First-principles data

Formula & Space group & Case & Functional & Remark & Enthalpy of formation [eV per atom] & measured \\
\hline
C2NbSi & #164 & - & PET-OMAD-S (machine-learned potential) & - & 0.17 & - \\
KS3Ta & #161 & - & vdW-DF-cx & - & -1.32 & - \\
Sc3Al2BN6 & C2/m & - & MACE-MPA-0 (machine-learned potential) & - & -1.22 & - \\
AlB3N4 & #44 & - & SevenNet-0 (machine-learned potential) & doubtful: it includes the strain energy of another functional's geometry & -0.91 & - \\
BCrN2 & #187 & - & rVV10 & - & 0.06 & - \\
O4SiTi & #4 & - & DFT-PBE & doubtful: it includes the strain energy of another functional's geometry & -2.91 & - \\
Hf2ZrTiO8 & I-42m & - & DFT (LDA) & doubtful: it includes the strain energy of another functional's geometry & -3.74 & - \\
CdF2 & - & 2D form & PET-MAD-S 1.6 (machine-learned potential) & - & -2.36 & - \\
KCl & P63/mmc & - & PBEsol+D3 & - & -2.02 & KCl (Fm-3m): formation enthalpy = -104.4 kcal/mol, or -2.264 eV/atom (from solid metal and gaseous halogen) \\
TiSnSe & P3m1 & - & DFT-PBE & - & -0.52 & - \\
As4Li7Mn & #111 & - & MACE-MPA-0 (machine-learned potential) & - & -0.50 & - \\
CCd2Na2Te & #25 & - & DFT (LDA) & doubtful: it includes the strain energy of another functional's geometry & 0.27 & - \\
CoCu & #129 & - & DFT-PBE & - & 0.09 & - \\
MoS2Se2W & #187 & - & PBE+D3(BJ) & - & -0.81 & - \\
HfNbN2 & Imma & - & SCAN & doubtful: it includes the strain energy of another functional's geometry & -1.51 & - \\
O4TaY & #115 & - & DFT-PBE & doubtful: it includes the strain energy of another functional's geometry & -3.07 & O4TaY (M' monoclinic, P2/c): formation enthalpy = -2067 kJ/mol (powder, 298 K, oxide melt solution calorimetry with literature oxide enthalpies) \\
CdHfRb2S4 & #187 & - & DFT-PBE & - & -0.87 & - \\
C2SiZr & #186 & - & DFT-PBEsol & doubtful: it includes the strain energy of another functional's geometry & 0.01 & - \\
Bi2Pb2Se5 & #164 & - & PET-OMat-S (machine-learned potential) & doubtful: it includes the strain energy of another functional's geometry & -0.45 & - \\
CuZnNI & R3m & - & DFT-PBE & - & 0.46 & - \\
Al9Nb2TaTi4 & #47 & - & PET-OMat-S (machine-learned potential) & - & -0.34 & - \\
C3Si5 & #6 & - & DFT (r2SCAN) & doubtful: it includes the strain energy of another functional's geometry & 0.24 & - \\
AlAs6In5 & #71 & - & TPSS & doubtful: it includes the strain energy of another functional's geometry & 0.08 & - \\
Nb2O5 & P2/m & - & DFT-PBE & - & -2.67 & formation enthalpy = -454 kcal/mol, or -2.812 eV/atom (high-temperature form, 298 K) \\
HfZr3Si4 & Pm & - & MACE-MPA-0 (machine-learned potential) & - & -0.92 & - \\
H4N2SeZn & #4 & - & DFT-PBEsol & - & -0.33 & - \\
Br3Cl3Na2Te & #160 & - & r2SCAN+rVV10 & doubtful: it includes the strain energy of another functional's geometry & -1.19 & - \\
Nb6CN2 & P312 & - & DFT-PBE & doubtful: it includes the strain energy of another functional's geometry & -0.84 & - \\
GaN2Y & #8 & - & DFT (LDA) & - & -1.37 & - \\
Li4O6TaY & #5 & - & DFT (r2SCAN) & doubtful: it includes the strain energy of another functional's geometry & -2.89 & - \\
Co2IrTa & #123 & - & DFT-PBEsol & - & -0.42 & - \\
O6Pb2TaTi & #123 & - & MACE-MPA-0 (machine-learned potential) & - & -2.36 & - \\